Simulation summary

Q: What does WC give for orthorhombic Hf1 K2 Se4 Sn1 [Imma, #74] (remark: doubtful: it includes the strain energy of another functional's geometry)?
A: The total energy with respect to the P2/m configuration with 46% unlike-atom pairs is 16.60 meV atom⁻¹.

Task: estimate the hybrid DFT (HSE06) result for InAl4AsPSb3 [P1] (P1 order with 60% unlike pairs).
Answer: E − E(Cm ordering) 0.428 meV atom⁻¹

Q: What does SevenNet-l3i5 (machine-learned potential) give for hexagonal Sn1 V1 [P6/mmm, #191] ((10-10) in-plane biaxial strain of +1%)?
A: The atomic volume is 20 A^3/atom.

In experiments on Au1 Ba1 (Pnma), a = 8.331, b = 4.931, c = 6.393 Å (diffraction, on the paper's own axes).
Task: estimate the DFT (r2SCAN) result for orthorhombic Au1 Ba1 [Pnma, #62] ([010] axis strained uniaxially by +0.75%).
Answer: lattice constant a 8.323 Å, unit-cell parameter b 5.032 Å, lattice constant c 6.388 Å, density 8.300 g/cm³, average nearest-neighbor distance 3.275 Å and d_min(Ba–first shell) 3.405 Å

Q: What does PBE+U give for CaVB3O7 [Cmme]?
A: The atomic volume is 9 A^3/atom.

Q: What does TASK give for trigonal I1 Ni1 O6 Rb1 [P312, #149]?
A: The energy at which optical absorption first reaches 10 per micrometre is 2.007 eV, the 589 nm reflectivity is 26.87 %, the real part of the complex refractive index at 589 nm is 2.930, the imaginary part of the refractive index at 589 nm is 0.762, the real part of the complex refractive index at 193 nm is 1.080 and the imaginary part of the refractive index at 193 nm is 0.498.

Task: estimate the RPA@r2SCAN result for tetragonal Nb3 Ru5 Ti2 [P4/mmm, #123].
Answer: formation energy -0.4 eV/atom

Task: estimate the r2SCAN+rVV10 result for trigonal ordered In0.25Ga0.75P [P3m1, #156] ((10-10) in-plane biaxial strain of -1%).
Answer: atomic volume 21 A^3/atom

Task: estimate the MGGAC result for tetragonal Fe1 Ge3 Ir4 Sr2 [P-4m2, #115] ([110] axis strained uniaxially by -0.75%).
Answer: magnetic moment 0.4 μB/atom

Q: What does DFT (LDA) give for cubic Ag1 Ga1 Ni1 Sc1 [F-43m, #216]?
A: The near-Fermi-level density of states (DOS, window half-width ≈ 0.2 eV) is 0.601 states/eV per atom and the average Fermi velocity is 4.474 10⁵ m/s.

Task: estimate the hybrid DFT (HSE06) result for tetragonal C3 Hf3 N2 V2 [I4/mmm, #139] (keeping the Hf3Nb2C3N2 lattice).
Answer: calculated band gap 0.0 eV

Q: What does DFT-PBEsol give for Hf2TiCrN4 [Pmm2]?
A: The formation energy is -1.6 eV/atom.

Q: What does hybrid DFT (HSE06) give for rhombohedral Co1 Ir1 Si2 W2 [R-3m, #166]?
A: The formation energy is 0.3 eV/atom.

Q: What does DFT (r2SCAN) give for orthorhombic Pt5 Zn3 [Cmmm, #65] ([001] axis strained uniaxially by -1%)?
A: The longest Pt–X distance (X = first-shell neighbor) is 2.820 Å and the ⟨ε⊥⟩ is 0.396 %.

Task: estimate the DFT (r2SCAN) result for Y4Si5Ge [C2/m].
Answer: lattice constant a 7.248 Å, unit-cell parameter b 8.451 Å, lattice constant c 7.225 Å, density 4.655 g/cm³, average nearest-neighbor distance 2.685 Å and conventional unit cell angle β 113.6 deg

Q: What does DFT (r2SCAN) give for Bi2TeO6 [Cmce] (-2% biaxial strain in the (100) plane)?
A: The atomic volume is 13 A^3/atom.